With r²SCAN+U+rVV10, we obtain for TiBiO3 (Cc) a volume of 13.5 Å³ per atom.
Calculations on HfIn2GeTe6 (P3) with r²SCAN+rVV10 yield a volume of 32.4 Å³ per atom.
Calculations on MgBe8C3N2 (I-4m2) with r²SCAN yield a volume of 7.4 Å³ per atom.
Calculations on SrP2O6 (strontium metaphosphate) (P21) with r²SCAN+rVV10 yield a volume of 13.9 Å³ per atom. Experimentally, SrP2O6 (P21/c) has a volume of 13.76 Å³/atom (diffraction).
Calculations on TaB6 (P-3m1) with r²SCAN yield a volume of 8.3 Å³ per atom.
Calculations on RhFe3Ca2As4 (P42/mcm) with r²SCAN yield a volume of 18.3 Å³ per atom.
With r²SCAN, we obtain for Pt4Ni3 (R3) a volume of 13.6 Å³ per atom.
Calculations on InPd2F7 (P21212) with r²SCAN yield a volume of 14.1 Å³ per atom.